- MoSTe (space group F-43m): DFT (PBEsol) density 6.511 g/cm³, mean distance to the nearest neighbour 2.505 Å, lattice constant a 10.14 Å, mean distance from the Mo site to its 3 nearest neighbours 2.350 Å
- MnSn3Te4 (space group Pm-3m): AM05 computed band gap 0.0 eV
- TiTa2NbN4 (space group R3m), at 2 GPa: DFT (PBE) volume 10 Å³/atom
- AuFeOS (space group R3m), +2.4% biaxial strain parallel to (0001): rev-vdW-DF2 volume 15 Å³/atom
- O3TeTi4 (space group P-6m2): SevenNet-0 (machine-learned potential) elastic constant C44 42.38 GPa, Poisson's ratio (Hill average) 0.423, longitudinal speed of sound in a polycrystal 5.707 km/s, transverse speed of sound in a polycrystal 2.086 km/s, elastic Debye temperature 303.8 K
- Se5Sn3Te (space group P3m1): optB88-vdW density of states within about 0.2 eV of the Fermi level 0.195 states/eV per atom
- LiBiO3 (lithium bismuthate) (space group R-3c): PBE+D3(BJ) volume 12 Å³/atom
- Cu2ZnSnSe4 (CZTSe) (space group I-42m), -1% strain applied along the [001] axis: PET-OMat-S (machine-learned potential) volume 24 Å³/atom [expt.: unstrained Cu2ZnSnSe4 (I-42m): volume = 22.93 Å³/atom (diffraction)]
- ordered W0.5Mo0.5S2, atomically thin sheet: DFT (PBE) mean distance to the nearest neighbour 2.414 Å, height between the outermost atoms 3.135 Å, lattice constant a 3.186 Å, lattice constant b 5.518 Å, mean distance from the Mo site to its 6 nearest neighbours 2.417 Å
- face-centered cubic tantalum: optB86b-vdW density of states within about 0.2 eV of the Fermi level 1.217 states/eV per atom, mean Fermi velocity 5.632 10⁵ m/s
- BaFe2ZrO6 (space group R3): DFT (PBEsol) magnetic moment 0.0 μB/atom
- HfZr3O8 (space group Amm2), -3% biaxial strain in the (001) plane: PET-MAD-S 1.6 (machine-learned potential) volume 11 Å³/atom
- Cd3Ga8 (space group Immm): DFT (r2SCAN) density 6.624 g/cm³, mean distance to the nearest neighbour 2.671 Å, lattice constant a 4.016 Å, lattice constant b 4.221 Å, lattice constant c 26.47 Å, mean distance from the Cd site to its first shell of neighbours 3.261 Å
- BaMoS4 (space group I41/a), -3% strain applied along the [001] axis: HSE06@PBE computed smallest direct gap 2.130 eV
- anatase-type ZrO2 (space group I41/amd): DFT (PBEsol) lattice constant a 4.001 Å, lattice constant c 10.66 Å, density 4.796 g/cm³, mean distance to the nearest neighbour 2.067 Å [expt.: ZrO2 (phase not stated): density = 5.76 g/cm³]
- InI (indium(I) iodide) (space group Fm-3m): SCAN formation energy -0.6 eV/atom [expt.: InI (orthorhombic, Cmcm): formation enthalpy = -116 kJ/mol, or -0.601 eV/atom]
- CMg2Na2S (space group P4mm), -0.75% biaxial strain parallel to (001): DFT (PBEsol) (remark: doubtful) hole mass (harmonic mean over directions) 0.951 m_e
- ordered HfSn0.5Si0.5O4 (space group P-1), -0.5% biaxial strain parallel to (010): DFT (PBEsol) volume 11 Å³/atom
- ordered Ga0.75Al0.25P0.5Sb0.5 (space group Pmm2): HSE06@PBE (remark: doubtful: the step to a band edge, which was taken from another method's bands, may not hold here) computed band gap 0.8 eV
- CsPbClI2 (space group Pmmm), at 3 GPa: DFT (PBE) longest distance from Pb to its first shell of neighbours 2.743 Å, change in volume -13.66 %
- Rh4TiW (space group F-43m): DFT (PBE) density 11.67 g/cm³, mean distance to the nearest neighbour 2.675 Å, lattice constant a 7.155 Å, mean distance from the Rh site to its 6 nearest neighbours 2.530 Å
- C5NbTa2V2 (space group Imm2): PET-OMAD-S (machine-learned potential) volume 10 Å³/atom
- baddeleyite-type NOTa: DFT (PBE) computed smallest direct gap 2.216 eV [expt.: smallest direct gap = 2.67 eV (powder, optical)]
- Al4In2NSb5 (space group P3m1), at 1.5 GPa: DFT (PBEsol) density of states within about 0.4 eV of the Fermi level 0.157 states/eV per atom
- Bi2GeTe4 (space group R-3m), (0001) biaxial strain, ε∥ = +2%, ε⊥ = 0: DFT (LDA) electron effective mass 0.12 m_e
- PbSnBi2 (space group R3m): r2SCAN+D3(BJ) density of states within about 0.2 eV of the Fermi level 0.259 states/eV per atom, mean Fermi velocity 3.513 10⁵ m/s
- ordered In0.5Al0.5 (space group R-3m): PET-OMat-S (machine-learned potential) (remark: doubtful: it relaxed to a cell whose proportions differ from the given one's by over 8%) volume 22 Å³/atom
- CoRh (space group R-3m): DFT (r2SCAN) density of states within about 0.4 eV of the Fermi level 1.201 states/eV per atom, largest spin moment on one atom 2.127 μB
- Fe5NaO18Ta4 (space group Cm): PBE+U computed gap between filled and empty bands at the mesh's k-points, which can be wider than the band gap (0 if under 0.1 eV) 1.92 eV
- MoSeTe (space group P3m1), +0.75% biaxial strain parallel to (0001): PBE0@PBE computed band gap 1.4 eV
- Ba2LaO6Ta (space group R-3): MACE-MPA-0 (machine-learned potential) formation energy -3.3 eV/atom
- calcite-type strontium carbonate (space group R-3c), +1.5% strain applied along the [1-100] axis: HSE06@PBE computed smallest direct gap 6.696 eV